| formula | symmetry | system | theory | remark | result | expt. |
|---|---|---|---|---|---|---|
| PrBi₃Se₆ | P2₁/m, #11 | (102̄) facet | r²SCAN+rVV10 | perhaps lowered by a distortion | γ_surf 0.42 J/m^2 | - |
| orthorhombic YCrO₃ | - | - | Boltzmann equation in r²SCAN+U | - | relative contribution of phonon coherences to the lattice thermal conductivity at 300 K (BTE, r2SCAN+U) 3.93 %; mean phonon Γ/ω (r2SCAN+U, 300 K) 1.4 % | - |
| AgBiO₂ | P2₁/m, #11 | - | DFT-HSE06 | - | calculated bandgap energy 2.22 eV | - |
| CaMn2Ge2 | I4/mmm | - | DFT-PBEsol | - | bulk modulus K 93 GPa | - |
| Zr₃GaN | Cmcm, #63 | - | DFT-r2SCAN | - | resistivity ρ at 300 K 33.3 micro-ohm cm | - |
| Ca₂FeNbO₆ | P2₁/c, #14 | - | DFT-HSE06 | - | calculated minimum direct band gap 3.59 eV | - |
| Sc₂C | R3̄m, #166 | - | a learned potential, harmonic, on a structure that the potential relaxed and DFT didn't | - | lowest Γ-point optical phonon frequency from a machine-learned potential (negative if imaginary) 217 cm^-1; MLIP highest zone-center phonon frequency without the non-analytical correction 491 cm^-1; minimum phonon frequency over cell-doubling q-points with a machine-learned interatomic potential (negative values denote imaginary frequencies) 68 cm^-1; MLIP minimum phonon frequency ω_min (negative if imaginary, otherwise 0) 0 cm^-1; highest phonon frequency from a machine-learned interatomic potential 610 cm^-1; MLIP-predicted mean phonon wavenumber 313 cm^-1 | - |
| chalcopyrite CuBSe₂ | I4̄2d, #122 | (102) facet | DFT-r2SCAN | - | γ_surf 0.38 J/m^2 | - |
| CaNi(CO₃)₂ | R3̄, #148 | - | r²SCAN+U, with HSE06's ε∞ | - | max. Gamma-point phonon frequency (incl. LO/TO splitting) 1574 cm^-1 | - |
| AlV₃O₉ | C2/c, #15 | - | r²SCAN+U | - | volume 14.5 Å^3/atom | - |
| niggliite (PtSn) | - | (101̄0) facet | DFT-r2SCAN | - | γ_surf 1.03 J/m^2 | - |
| alpha-Sr3(PO4)2 | R-3m | - | DFT-HSE06 | - | calculated minimum direct band gap 7.61 eV; calculated E_gap with SO coupling 7.43 eV | - |
| Ga2Te5 | I4/m | - | HSE06, on the structure from r²SCAN+rVV10 | - | high-frequency dielectric constant (HSE06) 12.59 | - |
| Sc₃AuO | Imma, #74 | (211) facet | r²SCAN+rVV10 | - | γ_surf 1.90 J/m^2 | - |
| Fe₃GaSi₂ | P4/mmm, #123 | double counting: fixed, bands: r2scan, kelvin: 600 | r²SCAN+DMFT at 600 K with a fixed double counting | with mostly assumed scattering | κel (DMFT, PM phase, T = 600 K) 37.9 W m⁻¹ K⁻¹ | - |
| Zr2Pd2Au | I4/mmm | - | DFT-r2SCAN | - | enthalpy of formation -0.71 eV per atom | - |
| Ni₄GaGe₃ | Pmc2₁, #26 | - | DFT-r2SCAN | - | volume 13.2 Å^3/atom | - |
| TiSi₂O₆ | C2/c, #15 | (110) facet | DFT-r2SCAN | - | γ_surf 0.74 J/m^2 | - |
| AgIn₂AsS₂ | Cc, #9 | (010) facet | DFT-r2SCAN | - | γ_surf 0.48 J/m^2 | - |
| Nb3Au2 | I4/mmm | - | the bands' velocities (r²SCAN, with PBEsol's spin-orbit correction) | - | unscreened plasma frequency (r2SCAN, spin-orbit corrected where applicable) 4.14 eV | - |
| Cu₂BeSnS₄ | I4̄, #82 | bands: hse06, direction: fastest, kelvin: 300, field: 100, length: 50, height: 0.65 | ensemble Monte Carlo (on r²SCAN's valleys corrected by HSE06, with an input set by hand) | with an input chosen by hand | longitudinal electron mobility (∥ E, Monte Carlo) 690 cm2/V·s | - |
| Ni₂InNbO₆ | R3, #146 | gap: HSE06, wavelength: 589, thickness: 500 | r²SCAN+U with independent particles and HSE06's gap, at 589 nm | - | sub-direct-gap refractive index n(589 nm) 2.217; Δn at 589 nm (for hν < direct Eg) 0.066 | - |
| CoAl6 | Cmcm | (101) surface, no spin | r²SCAN+rVV10 | - | work function 4.33 eV | - |
| In₂S₃ | I4₁md, #109 | - | r²SCAN+rVV10 | - | max. k_t² 1.5 %; d33,max 5.82 pC/N; maximum longitudinal piezoelectric stress coefficient 0.19 C m⁻²; highest e31,f of a substrate-clamped film 0.24 C m⁻²; maximum longitudinal piezoelectric voltage coefficient 95.4 mV m/N; max. harvester FoM e31,f²/ε 1.0 GPa | - |
| PdTeICl | P1̄, #2 | temperature: 300 | Boltzmann equation in the hybrid HSE06+D3 | - | average lattice thermal conductivity at 300 K from the Boltzmann transport equation (HSE06) 2.18 W m⁻¹ K⁻¹; lowest directional lattice thermal conductivity at 300 K from the Boltzmann transport equation with HSE06 1.14 W m⁻¹ K⁻¹; anisotropy factor κ_lat(max)/κ_lat(min) at T = 300 K from the BTE with the HSE06 hybrid functional 3.25; HSE06-BTE average phonon linewidth normalized by frequency at 300 K 1.80 %; proportion of lattice thermal conductivity due to interband phonon tunnelling at 300 K (Boltzmann transport, HSE06) 5.00 % | - |
| NiAs-type TiSb | - | - | DFT (LDA) | - | volume 20.7 Å^3/atom | volume = 22.91 Å³/atom (diffraction) |
| ReOsC | P63mc | - | r²SCAN, intrinsic part, bands filled at 300 K | - | r2SCAN spin Hall conductivity with spin polarization parallel to the spin current 96 ħ/e S/cm; intrinsic spin Hall conductivity calculated with r²SCAN -209 ħ/e S/cm | - |
| MnPdO₄ | P2/m, #10 | - | DFT-r2SCAN | - | largest atom-resolved magnetic moment 2.41 μ_B; magnetization 0.00 T; ferromagnetic stabilization energy relative to the lowest competing magnetic order -18.7 meV per magnetic atom | - |
| double perovskite La₂CoIrO₆ | - | - | DFT-r2SCAN | - | net magnetization 0.40 Bohr magnetons per atom | - |
| Al₂SbP | I4̄2d, #122 | - | strained cells' levels (r²SCAN, without spin-orbit coupling) | - | hole deformation potential 1.9 eV | - |
| CaAg₂(CO₃)₂ | P1̄, #2 | - | DFT-HSE06 | - | calculated bandgap energy 3.36 eV | - |
| ZrNbSb | I4/mmm, #139 | - | Meep, on r²SCAN | - | WGP extinction ratio at 365 nm 23.2 dB; wire-grid polarizer transmittance at 365 nm 66 % | - |